Benchmark for B1 BaS

Direct gap. Calculations give 2.14 eV with WC, 1.98 eV with LDA, 3.08 eV with HSEsol, 3.25 eV with r²SCANh, on the r²SCAN+rVV10 structure, 4.01 eV with GW (G0W0@HSE06), 2.13 eV with GGA-PBEsol, 3.64 eV with GW (G0W0@PBE), 3.52 eV with GW (G0W0@PBEsol), 3.27 eV with HSE, 3.28 eV with r²SCANh, 2.69 eV with r²SCAN, 2.36 eV with vdW-DF-cx, 3.93 eV with G0W0@r²SCAN, plus r²SCAN's shift by spin-orbit coupling, on the r²SCAN+rVV10 structure and 4.17 eV with QSGW with the vertex, on the r²SCAN+rVV10 structure. In the lab it is 3.94 eV (smallest direct gap, NaCl structure, 2 K, at X).

Highest zone-center phonon (calculated without LO-TO splitting). Calculations give 142.1 cm⁻¹ with PBE+D3, 146.5 cm⁻¹ with PET-OMat-S+D3(BJ) (machine-learned potential), 138.9 cm⁻¹ with PW91, 146.1 cm⁻¹ with LAK, 146.5 cm⁻¹ with r²SCAN, 146.5 cm⁻¹ with GGA-PBEsol, 152 cm⁻¹ with r²SCAN+rVV10, 153.5 cm⁻¹ with LDA, 138.9 cm⁻¹ with MACE-MPA-0 (machine-learned potential), 136.8 cm⁻¹ with GGA-PBE, 142.9 cm⁻¹ with PET-OMAD-S (machine-learned potential), 135.9 cm⁻¹ with PET-OMat-S (machine-learned potential), 157.3 cm⁻¹ with PET-MAD-S 1.6+D3(BJ) (machine-learned potential) and 143.9 cm⁻¹ with AM05. Experiment gives 150 cm⁻¹ (infrared reflection TO mode).